Compound & Space group & Case & Method & Volume per atom [Å³ per atom] & measured \\
\hline
CuAl$_{4}$InO$_{8}$ & #160 & - & DFT-LDA & 9.7 & - \\
GaAl$_{2}$N$_{3}$ & #44 & ε$_{biax}$ = +1% in the (001) plane & DFT (PBEsol) & 10.9 & - \\
BaCa8As6 & R-3 & - & r2SCAN meta-GGA & 30.2 & - \\
ordered Sr$_{0.25}$Ca$_{0.75}$S & #65 & - & r2SCAN meta-GGA & 24.3 & - \\
AuCu$_{4}$In$_{3}$ & #25 & - & HISS+SOC & 18.4 & - \\
YGa4BN6 & P3m1 & - & SevenNet-l3i5 (machine-learned potential) & 11.7 & - \\
AlB$_{4}$P$_{3}$As$_{2}$ & #160 & - & r2SCAN meta-GGA & 14.1 & - \\
LaYTl$_{2}$Te$_{3}$S & #6 & - & WC & 32.8 & - \\
gamma-copper(I) iodide & #216 & - & r2SCAN meta-GGA & 27.3 & volume 27.74 Å³/atom (diffraction) \\
Cd$_{2}$Hg$_{2}$SeS$_{2}$Te & #6 & -2% strain applied along the [010] axis & SevenNet-l3i5 (machine-learned potential) & 29.7 & - \\
CaLa$_{2}$Te$_{3}$ & #164 & - & AM05 & 32.6 & - \\
GaAl$_{3}$P$_{2}$Bi$_{2}$ & #160 & ε$_{biax}$ = -0.75% in the (0001) plane & DFT (PBEsol) & 25.4 & - \\
LiGeP$_{2}$ & #122 & - & DFT (PBEsol) & 20.2 & - \\
W$_{6}$AlGa$_{2}$C$_{3}$ & #8 & - & SG4 & 12.9 & - \\
AlBAs$_{2}$ & #160 & -3% strain applied along the [1-100] axis & CAM-B3LYP & 17.7 & - \\
AlGa$_{3}$NAs$_{3}$ & #6 & - & DFT (PBEsol) & 19.2 & - \\
Ag5AuIn2 & I4/mmm & - & r2SCAN meta-GGA & 18.4 & - \\
In$_{2}$Ga$_{2}$S$_{3}$Se & #160 & ε$_{biax}$ = -1% in the (0001) plane & optB88-vdW & 25.4 & - \\
SbRh$_{3}$ & #221 & - & SCAN & 15.0 & - \\
Mg$_{5}$ZnS$_{2}$Se$_{2}$Te$_{2}$ & #1 & - & r2SCAN+D4 & 26.3 & - \\
Hg4PbSe4Te & Imm2 & - & r2SCAN meta-GGA & 32.6 & - \\
TaNi$_{5}$ & #65 & - & PET-OMat-S (machine-learned potential) & 11.8 & - \\
NaLaLiInCl$_{6}$ & #146 & - & MS0 & 28.1 & - \\
cinnabar cadmium telluride & #152 & ε$_{biax}$ = +1.2% in the (10-10) plane & Stillinger-Weber (force field) & 32.9 & unstrained CdTe (F-43m): volume 34.01 Å³/atom (diffraction) \\
ordered Zn$_{0.5}$Hg$_{0.5}$Se & #156 & - & DFT (PBEsol) & 25.5 & - \\
Cd3ZnIn2 & P4/mmm & - & rMS-RPBEl & 22.1 & - \\
BeCdSn$_{2}$Sb$_{3}$As & #8 & - & DFT (PBEsol) & 29.1 & - \\
Pd$_{2}$In$_{3}$ & #164 & +2% strain applied along the [11-20] axis & DFT-LDA & 19.2 & - \\
Zr$_{3}$SSe$_{5}$ & #156 & - & optPBE-vdW & 26.1 & - \\
Sc3NiCu2 & Cmmm & - & r2SCAN meta-GGA & 16.5 & - \\
SrPt$_{2}$Ag$_{3}$ & #191 & - & DFT (PBEsol) & 19.6 & - \\
NiAs-type RhBi & - & - & r2SCAN+SOC & 21.1 & volume 20.55 Å³/atom (diffraction) \\